Computed values

pyrite FeS2 by PBE → isotropic shear modulus 136 GPa, isotropic Young's modulus 318 GPa, isotropic Poisson's ratio 0.163, elastic constant C11 400 GPa, elastic constant C12 36.0 GPa, elastic constant C13 36.0 GPa; vs measured: shear modulus = 125.7 GPa (pyrite, 298 K, isotropic average), Young's modulus = 299.9 GPa (pyrite), Poisson's ratio = 0.16 (295 K, Voigt-Reuss-Hill average of measured elastic constants), C11 = 361 GPa (pyrite, single crystal, 298 K), C12 = 31 GPa (single crystal, 300 K)
AlTi3C2 MAX phase by OFR2 → isotropic shear modulus 135 GPa, isotropic Young's modulus 320 GPa, isotropic Poisson's ratio 0.182, elastic constant C11 374 GPa, elastic constant C12 80.1 GPa, elastic constant C13 73.5 GPa; vs measured: shear modulus = 124 GPa, Young's modulus = 289 GPa (MAX phase), Poisson's ratio = 0.2
V2GeC MAX phase by LDA → isotropic shear modulus 116 GPa, isotropic Young's modulus 294 GPa, isotropic Poisson's ratio 0.267, elastic constant C11 328 GPa, elastic constant C12 142 GPa, elastic constant C13 159 GPa
BiAgCs2Br6 [No. 225] by rVV10 → isotropic shear modulus 9.39 GPa, isotropic Young's modulus 25.2 GPa, isotropic Poisson's ratio 0.340, elastic constant C11 46.3 GPa, elastic constant C12 16.1 GPa, elastic constant C13 16.1 GPa; vs measured: Young's modulus = 22.6 GPa, C11 = 44.5 GPa (by inelastic x-ray scattering, on a single crystal), C12 = 17.63 GPa (single crystal, inelastic X-ray scattering)
YAG (Al5Y3O12) by r2SCAN+D4 → isotropic shear modulus 115 GPa, isotropic Young's modulus 286 GPa, isotropic Poisson's ratio 0.249, elastic constant C11 341 GPa, elastic constant C12 114 GPa, elastic constant C13 114 GPa; vs measured: shear modulus = 114 GPa (garnet), Young's modulus = 282 GPa (garnet, single crystal), Poisson's ratio = 0.25 (single crystal), C11 = 333.2 GPa (garnet, single crystal, 298 K), C12 = 112 GPa (single crystal, 298 K)
zinc-blende GaSb by vdW-DF3-opt2 → isotropic shear modulus 29.1 GPa, isotropic Young's modulus 72.3 GPa, isotropic Poisson's ratio 0.243, elastic constant C11 73.9 GPa, elastic constant C12 33.5 GPa, elastic constant C13 33.5 GPa; vs measured: shear modulus = 34 GPa (polycrystal, 298 K), Young's modulus = 88 GPa (zincblende, isotropic polycrystal average), Poisson's ratio = 0.248 (isotropic average of measured elastic constants), C11 = 88.39 GPa (single crystal, 298 K), C12 = 40.23 GPa (cubic)
chalcopyrite GaAgS2 [No. 122] by rev-vdW-DF2 → isotropic shear modulus 18.5 GPa, isotropic Young's modulus 50.7 GPa, isotropic Poisson's ratio 0.369, elastic constant C11 85.0 GPa, elastic constant C12 57.5 GPa, elastic constant C13 56.3 GPa; vs measured: shear modulus = 19 GPa, Young's modulus = 52 GPa, Poisson's ratio = 0.37, C11 = 87.9 GPa (tetragonal, single crystal, 298 K), C12 = 58.4 GPa (tetragonal, single crystal, 298 K), C13 = 59.2 GPa (chalcopyrite, Brillouin scattering)
brownmillerite Co2Sr2O5 [No. 46] by r²SCAN → isotropic shear modulus 46.1 GPa, isotropic Young's modulus 121 GPa, isotropic Poisson's ratio 0.309, elastic constant C11 145 GPa, elastic constant C12 87.3 GPa, elastic constant C13 71.7 GPa
hexagonal CrH [P63/mmc] by vdW-DF3-opt2 → isotropic shear modulus 162 GPa, isotropic Young's modulus 403 GPa, isotropic Poisson's ratio 0.240, elastic constant C11 446 GPa, elastic constant C12 175 GPa, elastic constant C13 151 GPa
Co3Al2Si3O12 [Ia-3d] by r2SCANh → isotropic shear modulus 97.1 GPa, isotropic Young's modulus 249 GPa, isotropic Poisson's ratio 0.284, elastic constant C11 326 GPa, elastic constant C12 125 GPa, elastic constant C13 125 GPa
pyrite-type PtSb2 [Pa-3] by PBEsol → isotropic shear modulus 63.1 GPa, isotropic Young's modulus 161 GPa, isotropic Poisson's ratio 0.278, elastic constant C11 238 GPa, elastic constant C12 62.0 GPa, elastic constant C13 62.0 GPa; vs measured: C11 = 260 GPa (pyrite, single crystal, 298 K, ultrasonic pulse-echo), C12 = 68 GPa (pyrite, single crystal, 298 K, ultrasonic pulse-echo)
Re2P [Pnma] by LDA → isotropic shear modulus 202 GPa, isotropic Young's modulus 505 GPa, isotropic Poisson's ratio 0.249, elastic constant C11 695 GPa, elastic constant C12 230 GPa, elastic constant C13 215 GPa
MnP-type NiSi [Pnma] by HSEsol → isotropic shear modulus 98.3 GPa, isotropic Young's modulus 253 GPa, isotropic Poisson's ratio 0.286, elastic constant C11 318 GPa, elastic constant C12 190 GPa, elastic constant C13 104 GPa; vs measured: NiSi (Pnma): Young's modulus = 132 GPa (average for polycrystalline thin film)
hcp Cd [No. 194] by PBEsol → isotropic shear modulus 22.6 GPa, isotropic Young's modulus 59.9 GPa, isotropic Poisson's ratio 0.327, elastic constant C11 116 GPa, elastic constant C12 51.6 GPa, elastic constant C13 44.0 GPa; vs measured: shear modulus = 24.8 GPa (single crystal, maximum over crystal directions), Young's modulus = 55 GPa (close-packed hexagonal), Poisson's ratio = 0.3 (polycrystal, 295 K), C11 = 115.8 GPa (single crystal, 298 K), C12 = 39.3 GPa (hcp, 293 K), C13 = 40.53 GPa (single crystal, 300 K)
pseudobrookite Ti2MgO5 by r2SCANh → isotropic shear modulus 82.3 GPa, isotropic Young's modulus 215 GPa, isotropic Poisson's ratio 0.305, elastic constant C11 342 GPa, elastic constant C12 162 GPa, elastic constant C13 116 GPa; vs measured: Young's modulus = 241 GPa (polycrystal)
CrOCl [Pmmn] by r2SCAN+U+rVV10 → isotropic shear modulus 35.7 GPa, isotropic Young's modulus 86.6 GPa, isotropic Poisson's ratio 0.212, elastic constant C11 194 GPa, elastic constant C12 34.7 GPa, elastic constant C13 16.3 GPa
NaCl-type NaBr by BLYP → isotropic shear modulus 10.3 GPa, isotropic Young's modulus 25.8 GPa, isotropic Poisson's ratio 0.254, elastic constant C11 32.1 GPa, elastic constant C12 10.3 GPa, elastic constant C13 10.3 GPa; vs measured: shear modulus = 11.4 GPa, Young's modulus = 29 GPa, Poisson's ratio = 0.26 (cubic, polycrystal, 293 K), C11 = 39.7 GPa (300 K), C12 = 10.01 GPa (300 K)
hcp Tb by optB88-vdW → isotropic shear modulus 23.6 GPa, isotropic Young's modulus 59.7 GPa, isotropic Poisson's ratio 0.265, elastic constant C11 72.8 GPa, elastic constant C12 23.9 GPa, elastic constant C13 26.0 GPa; vs measured: shear modulus = 22.1 GPa (α, close-packed hexagonal, 300 K), Young's modulus = 57.4 GPa, Poisson's ratio = 0.261 (α, 298 K), C11 = 69.24 GPa (α, close-packed hexagonal, single crystal, 300 K), C12 = 24.98 GPa (α, close-packed hexagonal, single crystal, 300 K), C13 = 21.8 GPa (hexagonal, single crystal, 298 K)
chalcopyrite ZnGeP2 [I-42d] by vdW-DF-cx → isotropic shear modulus 50.0 GPa, isotropic Young's modulus 125 GPa, isotropic Poisson's ratio 0.245, elastic constant C11 127 GPa, elastic constant C12 57.7 GPa, elastic constant C13 59.1 GPa
half-Heusler BiPdEr by SCAN → isotropic shear modulus 47.9 GPa, isotropic Young's modulus 123 GPa, isotropic Poisson's ratio 0.286, elastic constant C11 156 GPa, elastic constant C12 65.8 GPa, elastic constant C13 65.8 GPa; vs measured: Young's modulus = 110 GPa (half-Heusler, polycrystal, spark plasma sintered, PEM)
AlB2-type ZrB2 by HSEsol → isotropic shear modulus 261 GPa, isotropic Young's modulus 588 GPa, isotropic Poisson's ratio 0.125, elastic constant C11 624 GPa, elastic constant C12 55.6 GPa, elastic constant C13 128 GPa; vs measured: shear modulus = 220 GPa (ceramic, >95% dense), Young's modulus = 503 GPa (hexagonal), Poisson's ratio = 0.11 (polycrystal), C11 = 567.8 GPa (single crystal, 300 K), C12 = 57 GPa (hexagonal), C13 = 121 GPa (hexagonal)
AlSmO3 [No. 62] by revPBE → isotropic shear modulus 105 GPa, isotropic Young's modulus 262 GPa, isotropic Poisson's ratio 0.244, elastic constant C11 257 GPa, elastic constant C12 105 GPa, elastic constant C13 98.5 GPa; vs measured: shear modulus = 123 GPa (perovskite, isotropic aggregate value)
orthorhombic Bi2S3 by optB86b-vdW → isotropic shear modulus 20.1 GPa, isotropic Young's modulus 51.3 GPa, isotropic Poisson's ratio 0.276, elastic constant C11 48.4 GPa, elastic constant C12 24.9 GPa, elastic constant C13 21.1 GPa; vs measured: Young's modulus = 41.5 GPa
CuCa2O3 [No. 71] by HSE06 → isotropic shear modulus 68.8 GPa, isotropic Young's modulus 174 GPa, isotropic Poisson's ratio 0.263, elastic constant C11 191 GPa, elastic constant C12 34.3 GPa, elastic constant C13 44.9 GPa